DFT results

Q: What does GFN1-xTB (tight binding) give for MoSSe in P-6m2 (-0.8% biaxial strain in the (0001) plane) (remark: doubtful: it relaxed to a cell whose proportions differ from the given one's by over 8%)?
A: The strain energy Es is 1.299 meV/atom and the mean biaxial stress (tension positive) is -1.396 GPa.

Q: What does PBE give for Li3BIn in Pm-3m?
A: The lowest ω_opt(Γ) (< 0 if imaginary) is -91.44 cm-1.

Q: What does LDA give for InGaNSb in Cm?
A: The density of electronic states g(E) within roughly 0.2 eV on either side of the Fermi level is 0.241 states/eV per atom.

Task: estimate the PBE result for LuOs2Si2 in I4/mmm.
Answer: calculated energy gap 0.00 eV

Task: estimate the rigid-ion Morse (force field) result for GeSi3O8 in C2 (-1.6% (100) biaxial strain).
Answer: strain energy Es 0.669 meV/atom and mean biaxial stress (tension positive) -0.491 GPa

Task: estimate the Stillinger-Weber (force field) result for CdHgTe2 in Cm (Cm-ordered, unlike-pair fraction 39%).
Answer: atomic volume 33.8 Å^3/atom

Task: estimate the PET-OMat-S (machine-learned potential) result for FeCo3 in Pm-3m.
Answer: bulk modulus B0 183 GPa

Q: What does PBEsol give for CuZr in Cmcm (+1% uniaxial strain along [001])?
A: The density of electronic states g(E) within roughly 0.2 eV on either side of the Fermi level is 0.939 states/eV per atom, the mean Fermi velocity ⟨vF⟩ is 2.397 10⁵ m/s, the strain energy Es is 0.667 meV/atom and the uniaxial tensile stress (negative in compression) is 1.366 GPa.

Task: estimate the r²SCAN result for Ni3Sn2Bi2 in Cm (at 9 GPa).
Answer: density of electronic states g(E) within roughly 0.2 eV on either side of the Fermi level 0.378 states/eV per atom

Q: What does PBEsol give for TaSi4C5 in Imm2?
A: The formation energy per atom is -0.04 eV atom⁻¹.

Task: estimate the MS2 result for WMoSi4 in P2 (remark: doubtful: it includes the strain energy of another functional's geometry).
Answer: formation energy per atom -0.25 eV atom⁻¹

Task: estimate the PBE result for In4SiGe3O14 in R-3m (-3% uniaxial strain parallel to [1-100]).
Answer: strain energy Es 6.196 meV/atom and uniaxial tensile stress (negative in compression) -6.442 GPa

Q: What does PBEsol give for Sc4AlN5 in R-3m?
A: The bulk modulus B0 is 220 GPa.

Q: What does PBEsol+D3(BJ) give for GaBNAs in P-6m2 (remark: doubtful: it relaxed to a cell whose proportions differ from the given one's by over 8%)?
A: The formation energy per atom is 0.26 eV atom⁻¹.

Task: estimate the GFN1-xTB (tight binding) result for rhombohedral graphite (C) in R-3m (started as C2/m).
Answer: total energy with respect to the P63/mmc structure 0.37 meV/atom

Q: What does rSCAN give for ZB InP?
A: The atomic volume is 25.6 Å^3/atom.
When it is measured, the volume is 25.03 Å³/atom (diffraction).

Q: What does TPSS give for B1 InN (at 3 GPa) (remark: without LO-TO splitting)?
A: The top zone-centre optical mode is 305 cm-1.
Measurements on InN (F-43m) find a highest zone-centre phonon of 457 cm⁻¹ (film, Raman scattering).

Task: estimate the HSE06@PBE result for sinoite (Si2N2O) (-4.5% biaxial strain in (001), no Poisson relaxation).
Answer: calculated energy gap 7.07 eV

Task: estimate the PBE result for Mg2Ti3NiC in Fd-3m.
Answer: magnetic moment per atom 0.00 Bohr magnetons per atom

Q: What does r²SCAN give for Mg2NiCd2Zn in F222 (+1% uniaxial strain parallel to [100])?
A: The density of electronic states g(E) within roughly 0.4 eV on either side of the Fermi level is 0.288 states/eV per atom, the strain energy Es is 0.197 meV/atom and the uniaxial tensile stress (negative in compression) is 0.581 GPa.

Task: estimate the PBE result for a two-dimensional (2D) nanosheet of Sb4Se3Te3.
Answer: electron affinity (EA) 4.82 eV

Task: estimate the rSCAN result for GaAlNAs in Pmm2 (+1.5% uniaxial strain parallel to [100]).
Answer: strain energy Es 1.705 meV/atom and uniaxial tensile stress (negative in compression) 2.350 GPa

Q: What does PBE give for InGa3Al2P6 in Pm?
A: The min. In–1NN distance is 2.529 Å and the longest center-to-vertex distance in the In coordination polyhedron is 2.557 Å.

Task: estimate the LDA result for SnGe3Si2N8 in Pm.
Answer: calculated min. direct gap 2.432 eV